CeC3O6H3 (R3m): calculated and measured properties

Lattice constant c
- calculated, GGA-PBEsol: 4.05 Å
- experiment: 4.12 Å (296 K, diffraction)

Lattice constant a
- calculated, GGA-PBEsol: 10.65 Å
- experiment: 10.706 Å (296 K, diffraction)

Volume
- calculated, MACE-MPA-0 (machine-learned potential): 10.61 Å³/atom
- calculated, PET-OMat-S (machine-learned potential): 10.88 Å³/atom
- calculated, r2SCAN+U: 10.45 Å³/atom
- calculated, GGA-PBEsol: 10.2 Å³/atom
- experiment: 10.49 Å³/atom (296 K, diffraction)